Simulation summary

Formula  Space group  Case  Functional  Result  lab value
CaPdAu4  F-43m  -  DFT-r2SCAN  electronic density of states at the Fermi level N(E_F) 0.23 per eV per atom  -
LaCuSb2  P4/nmm  antimony-121 Mössbauer spectra  r²SCAN+rVV10  ⟨δ⟩ relative to InSb 0.18 mm/s  -
AlTiVO6  P42nm  -  DFT-r2SCAN  hole effective mass m_h* in the (001) plane 1.8 mₑ; m*_h,∥c 3.1 mₑ  -
Hf2ZrNiPd3As4  Pm  -  DFT-r2SCAN  Pd 4d electron count per atom (filled states) 9.2; Pd 4d-band center vs. E_F (occupied states) -3.79 eV; As 4s electron count per atom (filled states) 1.5; As 4s-band center vs. E_F (occupied states) -12.17 eV; As 4p electron count per atom (filled states) 3.7; As 4p-band center vs. E_F (occupied states) -4.26 eV  -
GdCo4B  P6/mmm  -  DFT-r2SCAN  reflectance at a wavelength of 450 nm 54 %; reflectance at a wavelength of 550 nm 56 %; reflectance at a wavelength of 633 nm 59 %; reflectance at a wavelength of 650 nm 59 %  -
CsYSe4  P4/nbm  -  r²SCAN+rVV10  Bader partial charge averaged over Cs sites 0.79 e; Bader partial charge averaged over Y sites 1.93 e; Bader partial charge averaged over Se sites -0.68 e  -
VIr7  Fm-3m  -  DFT-r2SCAN  ε_2^inter(3 eV) 23; ε_2^inter(5 eV) 9.2  -
NiPd2Pt7Sb2  Cmmm  -  DFT-r2SCAN  average volume per atom 16.2 Å^3/atom  -
Hf2Zr8MnSb5  I422  -  DFT-r2SCAN  Bader partial charge averaged over Hf sites 0.76 e; Bader partial charge averaged over Zr sites 1.01 e; Bader partial charge averaged over Mn sites -1.00 e; Bader partial charge averaged over Sb sites -1.71 e  -
LaIrSe3  Pnma  -  DFT-r2SCAN  avg. Bader vol. (La) 20.9 Å³; avg. Bader vol. (Ir) 17.8 Å³; avg. Bader vol. (Se) 24.4 Å³  -
LiMoF6  C2/m  -  r²SCAN+U  electric field gradient (EFG) V_zz at lithium nuclei -0.052 ×10²¹ V/m²; EFG asymmetry parameter η at the Li site 0.15; absolute value of the nuclear quadrupole coupling constant of lithium 0.050 MHz; max. NQR freq. (Li) 0.025 MHz; electric field gradient (EFG) V_zz at molybdenum nuclei 17.1 ×10²¹ V/m²; EFG asymmetry parameter η at the Mo site 0.13  -
antimony thiophosphate  C2221  -  r²SCAN+rVV10  m_e*[010] 0.48 mₑ; m_e* along a 0.78 mₑ; electron effective mass along c 0.99 mₑ  -
Sr2ZnO2IBr  I4mm  -  r²SCAN+rVV10  hole effective mass m_h* in the (001) plane 0.50 mₑ  -
chenite (Pb4Cu(SO4)2(OH)6)  -  -  r²SCAN+U  magnitude of the spin contribution to the copper magnetic moment in the presence of SOC 0.73 Bohr magnetons; total m_s (with SOC) 1.00 μB per formula unit  -
aluminium hydride  Cmcm  -  DFT-HSE06  calculated minimum vertical gap between the valence and conduction bands 4.49 eV; calculated E_g (with SOC) 4.06 eV  AlH3 (R-3c): optical gap 3.72 eV (powder, UV-vis diffuse reflectance absorption edge)
Li3Tl2  R-3m  -  DFT-r2SCAN  avg. Bader vol. (Li) 4.1 Å³; avg. Bader vol. (Tl) 42.9 Å³  -